First-principles data

Compound	Symmetry	System	lab value	Theory	Remark	Result
ZrHfAl$_4$C$_5$	R3m, No. 160	-0.75% (0001) biaxial strain	-	r2SCAN	-	average DOS within approximately ±0.4 eV of the Fermi level 0.146 states/eV per atom; E$_{strained}$ − E$_{unstrained}$ 2.124 meV atom⁻¹; average in-plane stress (tensile positive) -3.854 GPa
Ti4CoNi3Si4	Pm	-	-	LDA	-	volume 12 Å3/atom
copper (Cu)	I4/mmm, No. 139	-	-	EAM (force field)	doubtful: it relaxed to a cell whose proportions differ from the given one's by over 8%	elastic stiffness constant C$_{11}$ 137.2 GPa; elastic stiffness constant C$_{12}$ 164.1 GPa; elastic stiffness constant C$_{13}$ 121.4 GPa; elastic stiffness constant C$_{33}$ 185.2 GPa; elastic stiffness constant C$_{44}$ 55.43 GPa
PdCoSi$_2$	P2$_1$, No. 4	-4.5% (001) biaxial strain	-	PBEsol	-	volume 12 Å3/atom
B2 YAu	-	-	volume = 22.54 Å³/atom (diffraction)	PBE	-	volume 23 Å3/atom
GaYN$_2$	R$\bar{3}$m, No. 166	fixed ScGaN$_2$ cell	-	optB88-vdW	-	calculated minimum direct band gap 2.454 eV
SnZnO2	R-3m	-	-	PBEsol	-	volume 12 Å3/atom
K$_5$PS$_4$Cl$_2$	Amm2, No. 38	-	-	PBE0@PBE	-	calculated minimum direct band gap 4.752 eV
SnZrS$_2$Se$_2$	-	nanosheet, isotropic in-plane strain of +1.5%	-	PET-MAD-S 1.6 (machine-learned potential)	-	E$_{strained}$ − E$_{unstrained}$ 4.520 meV atom⁻¹; average in-plane stress σ$_{2D}$ (+ tensile, − compressive) 1.151 N/m
Li4PCl	R-3m	+1% biaxial strain in the (0001) plane	-	revPBE+D3(BJ)	doubtful	directional harmonic mean hole mass ⟨1/m$_h$*⟩⁻¹ 0.533 m_0
HfSnSi$_2$O$_8$	C2, No. 5	fixed SnGeSi$_2$O$_8$ cell	-	HSE06@PBE	-	calculated minimum direct band gap 5.176 eV
Sb$_2$Se$_2$Te	-	nanosheet, isotropic in-plane strain of +2.25%	-	MACE-MPA-0 (machine-learned potential)	-	E$_{strained}$ − E$_{unstrained}$ 6.201 meV atom⁻¹; average in-plane stress σ$_{2D}$ (+ tensile, − compressive) 1.404 N/m